DFT results

## monoclinic BaBiSe3 in C2/m, no. 12
DFT (PBEsol) results
volume: 33 Å³ per atom
observed: BaBiSe3 (P212121): volume 30.14 Å³/atom (diffraction)

## hexagonal Nb2RuN in P-6m2, no. 187
PET-OMat-S (machine-learned potential) results
volume: 14 Å³ per atom

## cubic MnFeIn2 in Fm-3m, no. 225
DFT (r2SCAN) results
volume: 17 Å³ per atom

## tetragonal AgNi2VS4 in P-42m, no. 111, uniaxially strained by +1.2% along [110]
r²SCAN+rVV10 results
volume: 20 Å³ per atom

## tetragonal rubidium tellurate in I4/mmm, no. 139
hybrid DFT (HSE06) results
volume: 16 Å³ per atom

## tetragonal Li2GeN2 in I4/mmm, no. 139
DFT (PBEsol) results
volume: 14 Å³ per atom

## hcp vanadium in P63/mmc, no. 194
PET-OMAD-S (machine-learned potential) results
volume: 13 Å³ per atom
observed: V (Im-3m): volume 13.86 Å³/atom (diffraction)

## monoclinic Ag3SnF7 in Cm, no. 8
PET-MAD-S 1.6 (machine-learned potential) results
volume: 14 Å³ per atom

## MgAgCl3 in R-3, +1.5% biaxial strain in the (0001) plane
PET-OMAD-S+D3(BJ) (machine-learned potential) results
volume: 21 Å³ per atom

## orthorhombic Ta2S5 in Cmmm, no. 65
HISS results
volume: 25 Å³ per atom

## monoclinic NaIBr2 in C2/m, no. 12
vdW-DF3-opt1 results
volume: 35 Å³ per atom

## orthorhombic Mg3MnFe2Pt6 in Cmmm, no. 65
DFT (r2SCAN) results
remark: not the ground state
volume: 15 Å³ per atom